First-principles data

Q: What does DFT (PBEsol) give for Fe2TeSeS2 (#6)?
A: The average volume per atom is 16 A^3/atom.

Q: What does DFT (PBEsol) give for RuSn8 (#189)?
A: The average volume per atom is 25 A^3/atom.

Q: What does SevenNet-0 (machine-learned potential) give for ZrAuNi4 (#216)?
A: The average volume per atom is 13 A^3/atom.

Task: estimate the PET-OMat-S (machine-learned potential) result for MnFe3Co (#44).
Answer: average volume per atom 11 A^3/atom

Q: What does PET-OMat-S+D3(BJ) (machine-learned potential) give for BaAgBiTe3 (#11)?
A: The average volume per atom is 33 A^3/atom.

Q: What does DFT (PBEsol) give for TaNb2Cd2 (I4/mmm)?
A: The average volume per atom is 19 A^3/atom.

Q: What does r2SCAN meta-GGA give for CrAu8Ag2 (#2) (remark: not the ground state)?
A: The average volume per atom is 17 A^3/atom.

Q: What does PET-OMAD-S (machine-learned potential) give for AlB2As2Sb (#156)?
A: The average volume per atom is 18 A^3/atom.

Q: What does DFT (PBEsol) give for Ba2VSeS3 (#4)?
A: The average volume per atom is 26 A^3/atom.

Q: What does DFT (PBEsol) give for Mg2ZrIr3 (Cmmm)?
A: The average volume per atom is 16 A^3/atom.

Q: What does r2SCAN meta-GGA give for Mg3YLu2Ir2Au (#38)?
A: The average volume per atom is 20 A^3/atom.

Task: estimate the PET-OMat-S (machine-learned potential) result for Ta5Zn (#10).
Answer: average volume per atom 18 A^3/atom

Q: What does MACE-MPA-0 (machine-learned potential) give for Ti3Si (#223)?
A: The average volume per atom is 15 A^3/atom.

Q: What does HSE06 hybrid DFT give for Mg2CdY3Cu3 (#38)?
A: The average volume per atom is 22 A^3/atom.

Q: What does HSE06 hybrid DFT give for Zr4Zn2O (#2)?
A: The average volume per atom is 18 A^3/atom.

Task: estimate the DFT (PBEsol) result for Co4CuPt3Ni6 (P1).
Answer: average volume per atom 12 A^3/atom

Q: What does DFT (PBEsol) give for NaIBr2 (#194)?
A: The average volume per atom is 37 A^3/atom.

Q: What does DFT (PBEsol) give for HfNiGe2 (#129)?
A: The average volume per atom is 15 A^3/atom.

Task: estimate the HSE06 hybrid DFT result for Mg3Zr2TaZn3Sn3 (#2).
Answer: average volume per atom 19 A^3/atom

Task: estimate the r2SCAN meta-GGA result for Mg3Y2Cu (#194).
Answer: average volume per atom 23 A^3/atom

Q: What does r2SCAN meta-GGA give for Fe6CrMo2Mn3 (Immm) (remark: doubtful)?
A: The average volume per atom is 12 A^3/atom.

Task: estimate the r2SCAN meta-GGA result for La3TiBi5 (P63/mcm).
Answer: average volume per atom 30 A^3/atom
Experimentally, it has a volume of 29.26 Å³/atom (293 K, diffraction).

Task: estimate the DFT (PBEsol) result for orthorhombic perovskite YScO3.
Answer: average volume per atom 12 A^3/atom

Q: What does DFT (PBEsol) give for U3WN8 (#221)?
A: The average volume per atom is 11 A^3/atom.